First-principles data

| formula | symmetry | case | theory | remark | maximum zone-center phonon frequency (no LO-TO splitting) [1/cm] | experimental value |
|---|---|---|---|---|---|---|
| Mg<sub>3</sub>Rh<sub>3</sub>Ge | R-3m, no. 166 | - | DFT-HSE06 | without LO-TO splitting | 384 | - |
| BiSeBr | P21/m | +3.38% shear strain between [010] and [100] | r2SCAN+D3(BJ) | without LO-TO splitting | 183 | BiSeBr (Pnma): highest zone-centre phonon 180 cm⁻¹ (film, Raman) |
| SnPb<sub>3</sub>O<sub>4</sub> | I4mm, no. 107 | - | MACE-MPA-0 (machine-learned potential) | without LO-TO splitting | 441 | - |
| Ta<sub>4</sub>Au | I4/m, no. 87 | +1% (110) biaxial strain | EAM (force field) | without LO-TO splitting | 148 | - |
| PtTe<sub>2</sub> | P-3m1, no. 164 | -0.5% [11-20] uniaxial strain | PET-OMat-S (machine-learned potential) | without LO-TO splitting | 171 | - |
| Cd5STe4 | Imm2 | - | DFT-PBEsol | without LO-TO splitting | 260 | - |
| Hf<sub>2</sub>Ta<sub>3</sub>VC<sub>6</sub> | P-3m1, no. 164 | - | SevenNet-l3i5 (machine-learned potential) | without LO-TO splitting | 710 | - |
| MoSn2 | I4/mcm | - | DFT-HSE06 | without LO-TO splitting | 230 | - |
| Rb<sub>2</sub>TlI<sub>3</sub> | Immm, no. 71 | -1.5% (001) biaxial strain | DFT-HSE06 | without LO-TO splitting | 89 | - |
| cubic Laves phase NbCr<sub>2</sub> | - | +2.4% [110] uniaxial strain | DFT-PBEsol | without LO-TO splitting | 411 | - |
| Nb3W5 | Im-3m | on the lattice of V3W5 | PET-OMat-S (machine-learned potential) | without LO-TO splitting | 320 | - |
| Ga<sub>5</sub>P<sub>4</sub>As | R3m, no. 160 | - | PET-OMat-S (machine-learned potential) | without LO-TO splitting | 370 | - |
| wurtzite SiC | - | strained +3% in shear between [1-100] and [0001] | DFT-r2SCAN | without LO-TO splitting | 848 | unstrained SiC (3-layer polytype, F-43m): highest zone-centre phonon 795 cm⁻¹ (Raman) |
| TiPtPd<sub>2</sub> | Cmcm, no. 63 | - | SevenNet-0 (machine-learned potential) | without LO-TO splitting | 197 | - |
| BaPt4Cd | F-43m | +1% biaxial strain in the (001) plane | DFT-PBEsol | without LO-TO splitting | 202 | - |
| K<sub>4</sub>H<sub>2</sub>ClBr | P2/m, no. 10 | - | PET-OMat-S (machine-learned potential) | without LO-TO splitting | 577 | - |
| In<sub>5</sub>PAs<sub>2</sub>Sb<sub>2</sub> | Imm2, no. 44 | - | PET-OMat-S (machine-learned potential) | without LO-TO splitting | 288 | - |
| V<sub>3</sub>S<sub>5</sub>Se | Cm, no. 8 | - | rVV10 | without LO-TO splitting | 429 | - |
| Au<sub>5</sub>Ag | Cmmm, no. 65 | -1% [010] uniaxial strain | PET-OMAD-S (machine-learned potential) | without LO-TO splitting | 150 | - |
| Al7PSb6 | I-4m2 | - | SevenNet-0 (machine-learned potential) | without LO-TO splitting | 341 | - |
| AgPbAlTe<sub>3</sub> | Cm, no. 8 | cell parameters taken from AgCdAlTe<sub>3</sub> | PET-OMat-S+D3(BJ) (machine-learned potential) | without LO-TO splitting | 362 | - |
| Hf<sub>3</sub>MoRu<sub>2</sub> | P4/mmm, no. 123 | - | DFT-PBEsol | without LO-TO splitting | 220 | - |
| ScPt<sub>2</sub> | I4/mmm, no. 139 | - | PET-OMat-S (machine-learned potential) | without LO-TO splitting | 199 | - |
| SSeSn4Te2 | R3m | - | DFT-PBEsol | without LO-TO splitting | 189 | - |